DFT results

According to GGA-PBEsol, ZnCd3S2Te2 (R3m) ((0001) in-plane biaxial strain of +1%) has an average volume per atom of 28.0 Å³ per atom.

At the rev-vdW-DF2 level, Al3Ga5Te3Se5 (P3m1) (strained +3.6% in shear between [11-20] and [1-100]) shows a strain energy per atom of 3.342 meV/atom and a stress in shear of 1.085 GPa.

At the GW (G0W0 from r2SCAN) level, a freestanding sheet of InSiTe3 (in-plane ε_xx = ε_yy = +3%) shows a calculated lowest direct band-gap energy E_dir of 1.960 eV.

At the GGA-PBEsol level, cubic tantalum(IV) carbide (-0.8% strain applied along the [110] axis) shows an average volume per atom of 10.9 Å³ per atom. In the lab, unstrained TaC (Fm-3m) shows a volume of 11.04 Å³/atom (diffraction).

According to HSEsol+SOC, MgPb3O (Pm-3m) has a bulk modulus B_0 of 59 GPa.

At the OFR2 level, Cu3ZrS4 (P-43m) shows an average volume per atom of 20.7 Å³ per atom.

At the HSEsol level, In5Au3Ag3Sn (P3m1) (remark: doubtful) shows a density of electronic states g(E) within roughly 0.4 eV on either side of the Fermi level of 0.358 states/eV per atom.

At the EAM (force field) level, Co8MoWTa2 (P3m1) shows a lowest optical phonon frequency at Γ (imaginary shown as negative) of 53.07 1/cm.